Simulation summary

HISS predicts that Bi1 S3 Sb3 (space group R-3m) has a theoretical band gap of 0.00 eV.
MACE-MPA-0 (machine-learned potential) gives ordered Hf0.25Zr0.25Ti0.5NbGe (space group Amm2) a volume per atom of 17.9 A^3/atom.
GFN1-xTB (tight binding) gives Pt1 S8 Sn1 Ti2 (space group P2/m) ((001) biaxial strain, ε = +0.5%) (remark: doubtful: it relaxed to a cell whose proportions differ from the given one's by over 8%) a density of states within about 0.4 eV of the Fermi energy of 0.592 states/eV per atom, an elastic strain energy of 0.409 meV per atom and an average in-plane normal stress (+ tensile, − compressive) of 0.606 GPa.
HSE06 hybrid DFT gives alpha-MoB2 (space group P6/mmm) (-1% uniaxial strain along [1-100]) a density of states within about 0.2 eV of the Fermi energy of 0.395 states/eV per atom, a mean carrier speed at the Fermi energy of 7.844 10⁵ m/s, an elastic strain energy of 1.503 meV per atom and an applied uniaxial stress (σ > 0 for tension) of -5.564 GPa.
mBEEF gives RbKCdO2 (space group I4mm) (+3% biaxial strain in the (001) plane) (remark: doubtful) a hole effective mass (harmonic mean over directions) of 2.872 m0.
r2SCAN meta-GGA predicts that MgCdBe2Te4 (space group P3m1) has a theoretical direct band gap of 2.038 eV.
DFT (PBEsol) gives Co8 Pt1 (space group I4/mmm) a volume per atom of 11.0 A^3/atom.
PBEsol+DMFT predicts that Fe2 Ni2 Pd1 Pt2 (space group C2/m) (uniaxial [001] strain of +1%, laterally clamped) has a max. long-lived d moment (PM state) of 2.600 μ_B and a max. d-shell μ_inst of 2.822 μ_B.
PET-OMAD-S (machine-learned potential) gives In6WO12 (space group R-3) (+1.2% uniaxial strain along [0001]) an elastic strain energy of 1.034 meV per atom and an applied uniaxial stress (σ > 0 for tension) of 2.216 GPa.
HSE06 hybrid DFT gives S1 Sn1 Zn1 (space group Cmcm) (1 GPa) a theoretical band gap of 0.00 eV.
DFT (PBEsol) predicts that Mg1 Pb5 Se1 Te5 (space group P3m1) has a formation energy per atom of -0.47 eV/atom.
r2SCAN meta-GGA gives Ba3 Cu6 Ge2 Si1 (space group C2/m) a shortest Ba nearest-neighbour distance of 3.168 angstrom and a d_max from Ba to its first coordination shell of 3.732 angstrom.
vdW-DF-cx gives 1T-manganese ditelluride a formation energy per atom of -0.15 eV/atom. In experiments on MnTe2 (Pa-3), the formation enthalpy is -124.7 kJ/mol (powder, 298 K, EMF with liquid electrolyte).
r2SCAN meta-GGA predicts that Au2 Cr1 Ni1 (space group I-4m2) (keeping the CrPt2Ni lattice) has a density of states within about 0.4 eV of the Fermi energy of 0.767 states/eV per atom and a maximum local spin moment of 3.518 μ_B.
HSE06+D3(BJ) predicts that CH2ClI (space group Pna21) (+1% biaxial strain in (001), no Poisson relaxation) has a theoretical band gap of 4.72 eV.
DFT (PBEsol) predicts that Se2 Sr1 Te1 (space group P4mm) has a lowest ω_opt(Γ) (< 0 if imaginary) of 43.65 cm^-1.